Computed values

With r2SCAN+rVV10, we obtain for Ge substituting for B (site 2 of 2) in SrB4O7 (Pmn21) (1 in 16) (remark: doubtful: the cell isn't fully relaxed) a calculated widest DOS gap near the Fermi level E$_{F}$ of 3.200 eV and a calculated energy gap between occupied and unoccupied states of 1.518 eV. Experimentally, undoped SrB4O7 (orthorhombic Pmn21) has an optical gap of 10.33 eV (optical absorption edge).
Calculations on SrFe2ZrO6 (Pmn21) with GGA-PBEsol (remark: not the ground state) yield a density of states within about 0.4 eV of the Fermi energy of 0.583 states/eV per atom, a spin polarization P close to the Fermi level of -60.52 % and a maximum local spin moment of 2.579 μB.
Calculations on a thin (0001)-oriented layer of Mn$_{3}$Co (≈8 Å thick, Co → Ni substitution at the outermost Co sites) with v2-sregTM yield an electron work function of 5.2 eV.
With GGA-PBEsol, we obtain for Nb2CrFeRu2 (C2/m) a net magnetic moment μ of 0.2 μ_B/atom.
Calculations on BaAuO$_{2}$(11$\bar{2}$0) surface (R$\bar{3}$m, #166) (8.4 Å thick layer) with r2SCAN+D4 (remark: doubtful: it includes the strain energy of another functional's geometry) yield a surface energy per unit area of 0.5 J/m^2.
Calculations on marcasite FeS$_{2}$ with MS1 (remark: doubtful: it includes the strain energy of another functional's geometry) yield a formation energy from the elements of -0.6 eV atom⁻¹. Experimentally, it has a formation enthalpy of -169.4 kJ/mol (marcasite, 298 K).
With HSE, we obtain for IrB$_{3}$(11$\bar{2}$0) surface (P$\bar{6}$m2, #187) (5.8 Å thick layer) (remark: doubtful) a density of states within about 0.2 eV of the Fermi energy of 0.247 states/eV per atom.
With LDA, we obtain for MnCo2Ge (Fm-3m) a density of states within about 0.4 eV of the Fermi energy of 0.524 states/eV per atom, a spin polarization P close to the Fermi level of 29.45 % and a maximum local spin moment of 2.898 μB. As measured, it has an ordered moment of 3.61 μB (for Mn, spin moment, neutron scattering).
Calculations on a neutral Sc vacancy (13-fold site) in Sc2Ni3Sn2 (R3m) (28-atom cell) with LDA yield a density of states within about 0.4 eV of the Fermi energy of 0.719 states/eV per atom.
With GGA-PBEsol, we obtain for HfZrO (P3m1, #156) a C$_{33}$ of 310.9 GPa, a C$_{44}$ of 105.4 GPa, a Poisson's ratio (Voigt–Reuss–Hill average) of 0.267, an isotropic aggregate V$_{P}$ of 5.540 km/s, a transverse acoustic velocity v$_{T}$ in polycrystalline form of 3.122 km/s and a Debye characteristic temperature from elastic data of 416.0 K.
With AM05, we obtain for N$_{i}^{0}$ in Rh$_{2}$NiAl (P4/mmm, #123) (calculated in a cell of 32 atoms) a density of states within about 0.4 eV of the Fermi energy of 0.944 states/eV per atom.
With r²SCAN, we obtain for Al$_{V}$ in V$_{2}$GaC MAX phase (1 of 16 replaced) a density of states within about 0.4 eV of the Fermi energy of 0.531 states/eV per atom.